Simulation summary

r2SCAN+rVV10 run on Ir2S2BrCl (space group Pmm2) finished: volume = 20.9 Å³ per atom
DFT-PBE run on Li₃RuO₄ (space group No. 13) finished: volume = 9.2 Å³ per atom [expt.: volume 8.96 Å³/atom (293 K, diffraction)]
DFT-r2SCAN run on Fe₅CoP₃ (space group No. 38) finished: volume = 10.9 Å³ per atom
r2SCAN+U+rVV10 run on Mg4Ni3O8 (space group I4/mmm) finished: volume = 9.5 Å³ per atom